Calculated properties

RuCoSi2 (No. 4), (100) face, 9.1 Å film by PBE (remark: doubtful: it includes the strain energy of another functional's geometry) → surface energy 2.31 J/m2
ScGe2NbO8 (No. 82), neutral Nb-on-Ge antisite (Nb_Ge) (site 1 of 2), 24-atom cell by LDA → net spin moment of the cell 1 μB, largest spin moment on one atom 0.333 μB
AsP (No. 4) by revPBE+D3(BJ) (remark: doubtful: so small a gap may close between the k-points) → calculated band gap 0.04 eV [measured: AsP (alloy, Cmce): band gap 0.23 eV (FTIR absorption)]
Al3PAs2 (No. 44), Cd substituting for Al (Cd_Al) (next to 2 As and 2 P), 1 in 15 by MACE-MPA-0 (machine-learned potential) → substitution energy 1.24 eV
C40 TaGe2, (0001) face, 17.9 Å film by PBE → density of states within about 0.2 eV of the Fermi level 0.573 states/eV per atom
ordered Ga0.5Al0.5N (No. 156), neutral Al monovacancy (V_Al), 36-atom cell, from the pure elements by PBE → formation energy 8.88 eV
ordered Sn0.125Ge0.125Si0.75 (No. 111), Sb substituting for Ge (Sb_Ge), 1 in 4 by r2SCAN (remark: doubtful: it includes the strain energy of another functional's geometry) → substitution energy 0.95 eV
CrTaO4 (No. 65) by PBE → lattice constant a 6.519 Å, lattice constant b 6.640 Å, lattice constant c 3.075 Å
InGaSeTe (R3m) by PBEsol+D3(BJ) (remark: doubtful: it includes the strain energy of another functional's geometry) → formation energy -0.28 eV/atom
pyrite-type NiS2 (No. 205), (110) face, 3.9 Å film by r2SCAN → ionization potential 5.58 eV
In4NP3 (No. 160), (11-20) face, 10.2 Å film by PBE0 → calculated band gap 1.76 eV
SrS, (001) surface slab, about 12 Å thick, with Ba for the outermost Sr by PBE → ionization potential 3.81 eV